Calculated properties

- HfO₈Sn₃ (space group P2/m): r²SCAN calculated bandgap 1.92 eV
- wurtzite CdTe (space group P63mc): GLLB-SC calculated bandgap 1.38 eV [expt.: CdTe (P63mc): band gap = 1.47 eV (film, UV-Vis absorption)]